Calculated properties

In₅Ga₃P₆Sb₂ in Fmm2; DFT-PBEsol; theoretical max. energy gap near E_F 0.285 eV; theoretical E_LUMO − E_HOMO 0.285 eV
NaHgPO₄ in Cmcm, point defect Ge_P, 1 out of 4; DFT-HSE06; theoretical max. energy gap near E_F 2.126 eV; theoretical E_LUMO − E_HOMO 0.329 eV; total spin magnetic moment of the cell 1 μ_B; maximum local spin moment 0.398 μ_B
chalcopyrite CuAlTe₂; RS-DDH; theoretical max. energy gap near E_F 1.937 eV; theoretical E_LUMO − E_HOMO 1.937 eV; vs experiment: band gap = 2.06 eV (approximate)
CdZn₇S₆Se₂ in P1, point defect P_Se (next to 4 Zn), 1 out of 4; DFT-HSE06; theoretical max. energy gap near E_F 2.118 eV; theoretical E_LUMO − E_HOMO 0.000 eV
BaZrO3 in I4/mcm, Hf substituting for Zr, 1 in 8; DFT-HSE06; theoretical max. energy gap near E_F 4.746 eV; theoretical E_LUMO − E_HOMO 4.746 eV; vs experiment: undoped BaZrO3 (cubic perovskite, Pm-3m): band gap = 4.74 eV (UV-visible transmittance)
SrAl₄O₇ in C2/c, point defect Ag_Sr, 1 out of 4; DFT-HSE06; theoretical max. energy gap near E_F 3.636 eV; theoretical E_LUMO − E_HOMO 1.674 eV; total spin magnetic moment of the cell 1 μ_B; maximum local spin moment 0.525 μ_B; vs experiment: SrAl4O7 (C2/c): optical gap = 5.11 eV (powder, doped with 15% Dy3+, combustion synthesis, UV absorption)
CdZn₃Se₄ in R3m, point defect Zn_Cd[0], periodic cell with 32 atoms; mBJ; theoretical max. energy gap near E_F 2.360 eV; theoretical E_LUMO − E_HOMO 2.360 eV; vs experiment: CdZn3Se4 (alloy, F-43m): band gap = 2.46 eV (film, 15 K, photoluminescence)
TiMo4S8Se2, neutral S vacancy (site 2 of 8) in a sheet, 30-atom cell; DFT-HSE06 (remark: doubtful); theoretical max. energy gap near E_F 0.235 eV